Simulation summary

r2SCAN+rVV10 run on Sn2NbTe6 [P2], no spin finished: cell volume per atom = 30.7 Å3/atom
r2SCAN+rVV10 run on Na2AlIO6 [Fm-3m] finished: cell volume per atom = 10.4 Å3/atom
r²SCAN run on triclinic Cu3MoO6 [P-1] finished: cell volume per atom = 11.7 Å3/atom
r2SCAN+U run on monoclinic SrBiCoSbO6 [Pc] finished: cell volume per atom = 13.0 Å3/atom
r²SCAN run on NiIn4C2 [P-3], no spin finished: cell volume per atom = 19.6 Å3/atom
r²SCAN run on Ge2SiO6 [P-421m] finished: cell volume per atom = 8.8 Å3/atom
r2SCAN+U run on MgFeVO4 [Imma] finished: cell volume per atom = 10.6 Å3/atom
r2SCAN+U run on orthorhombic Ca3ZnCoO6 [Cmcm] finished: cell volume per atom = 12.1 Å3/atom
r²SCAN run on orthorhombic Ca2PN3 [Cmce] finished: cell volume per atom = 12.5 Å3/atom
r²SCAN run on Sr2P [I4/mmm] finished: cell volume per atom = 31.1 Å3/atom
r²SCAN run on orthorhombic Co4Sn5 [Fmmm] finished: cell volume per atom = 17.4 Å3/atom
r2SCAN+rVV10 run on monoclinic Mg2TiCN4 [Cm] finished: cell volume per atom = 10.2 Å3/atom
r2SCAN+rVV10 run on rutile MgF2 [P42/mnm] finished: cell volume per atom = 10.7 Å3/atom; vs experiment: volume = 10.73 Å³/atom (diffraction)
r²SCAN run on cubic Sc3Co2Al [Fd-3m] finished: cell volume per atom = 16.9 Å3/atom
r²SCAN run on tetragonal W6Ge [P4/nmm] finished: cell volume per atom = 15.7 Å3/atom
r2SCAN+rVV10 run on triclinic Ni4Co3V9C36Cl32 [P1] finished: cell volume per atom = 16.3 Å3/atom
r2SCAN+rVV10 run on rhombohedral Hg2In2Se3 [R-3m] finished: cell volume per atom = 24.9 Å3/atom
r²SCAN run on trigonal TaFe2Rh [P3m1] finished: cell volume per atom = 14.0 Å3/atom
r²SCAN run on orthorhombic ZnSi2O5 [C222_1] finished: cell volume per atom = 13.0 Å3/atom
r2SCANh run on Sr3ScTiO6 [R-3c] finished: cell volume per atom = 13.7 Å3/atom
r²SCAN run on monoclinic Cu2ZrRuO6 [P2_1] finished: cell volume per atom = 11.1 Å3/atom
r²SCAN run on monoclinic Y2Ti3B2 [Cm] finished: cell volume per atom = 18.0 Å3/atom
r²SCAN run on Hf3SiC2 [P63/mmc] finished: cell volume per atom = 14.5 Å3/atom
r²SCAN run on rhombohedral HfZr2O6 [R-3m] finished: cell volume per atom = 12.5 Å3/atom